Formula	Space group	System	lab value	Method	Remark	IP [eV]
(11-20) B₄P₃As surface	P3m1, No. 156	8.1 Å film	-	DFT-LDA	-	5.7
(110) Pb₃SnS₂Se₂ surface	P4/mmm, No. 123	8.9 Å film	-	HSE06 hybrid DFT	-	4.5
(100) Cd₃SSeTe surface	Imm2, No. 44	6.5 Å film	-	DFT (PBEsol)	-	5.3
(11-20) In₂O₃ surface	R-3, No. 148	11.1 Å film	In2O3 (Ia-3): ionisation energy = 8.15 eV	r2SCAN meta-GGA	-	7.0
(11-20) Mg₂Pb₃S₄Se surface	R-3m, No. 166	6.0 Å film	-	optPBE-vdW	-	4.8
(010) MgPb₂SnSe₄ surface	C2/m, No. 12	4.2 Å film	-	HSE12	-	5.4
GeSSe	Pmm2	sheet, 3 layers	-	HSE06+D3	doubtful	4.4
WSTe	-	v(S)⁰ in a sheet, 36-atom cell	-	MS0	-	5.1
(11-20) ordered LaPtSb₀.₅P₀.₅ surface	P3m1, No. 156	4.4 Å film	-	SOGGA	-	3.3
(11-20) wurtsalt ZnZrN₂ surface	-	4.9 Å film	-	r2SCAN meta-GGA	-	4.3
(110) B₂CS surface	I-42d, No. 122	7.3 Å film	-	DFT-LDA	-	5.3
(100) CsPbBr₃ surface	Cmcm, No. 63	4.5 Å film	CsPbBr3 (orthorhombic perovskite, Pnma): ionisation energy = 6.53 eV (film, UPS with fitted band onset)	HSE06 hybrid DFT	-	6.4
(001) SrCa₂Te₃ surface	Immm, No. 71	20.4 Å film	-	DFT (PBEsol)	-	4.4
ZrSeTe	C2/m, No. 12	2D form, 2 layers	-	r2SCAN meta-GGA	-	5.1
LiCrBr₄	P2/m, No. 10	2D form, 3 layers	-	TASK	-	6.8
Ba2SnBi2	Cmc21	(100) surface, 7.0 Å film	-	HISS	doubtful	3.1
(100) ordered Ga₀.₅Al₀.₅Sb surface	Pmn2₁, No. 31	8.7 Å film	-	LAK	-	5.1
(11-20) KNaPH surface	P3m1, No. 156	7.4 Å film	-	TM	-	2.8
(100) ordered In₀.₅Al₀.₅Se surface	P-1, No. 2	4.9 Å film	-	HISS	-	5.7
K2RuBr6	C2/m	(110) surface, 11.7 Å film	-	v2-sregTM	-	5.9
(010) Hg₂ZnSeTe₂ surface	Cm, No. 8	4.4 Å film	-	DFT (PBEsol)	-	5.2
W2Mo3Se10	-	Te substituting for Se (site 2 of 5) in a sheet, 1 in 20	-	r2SCAN meta-GGA	doubtful	5.4
(100) ordered Ga₀.₂Al₀.₈P₀.₈As₀.₂ surface	Imm2, No. 44	7.8 Å film	-	DFT (PBEsol)	-	5.6
(110) GaGe₂Sb surface	I-42d, No. 122	4.2 Å film	-	DFT-LDA	-	4.7
(010) ordered Mg₀.₅Zn₀.₅S₀.₇₅Te₀.₂₅ surface	Cm, No. 8	8.0 Å film	-	HSE12	-	6.8
sanguite (KCuCl3)	P21/c	(010) surface, 13.7 Å film	-	vdW-DF2	not the ground state	5.9
(11-20) BaV₂F₆ surface	P-31m, No. 162	5.5 Å film	-	r2SCAN meta-GGA	not the ground state	3.5
(101) RbCaF₃ surface	P4/mbm, No. 127	14.5 Å film	-	r2SCAN meta-GGA	-	7.9
MgBiS₂Br	-	(100) surface slab, about 13 Å thick (on the ordered crystal's own axes), with La for the outermost Bi	-	HISS	-	4.3
(11-20) ordered In₀.₈Al₀.₂P₀.₈Sb₀.₂ surface	Cm, No. 8	6.3 Å film	-	r²SCAN+D3(BJ)	-	5.3
ordered W₀.₇₅Mo₀.₂₅S₂	Pm, No. 6	2D form, 2 layers	-	r²SCAN+D3(BJ)	doubtful	5.5
ZrS₂I₂	-	Se(I) in a sheet, 1 in 12	-	r²SCAN+D3(BJ)	-	6.3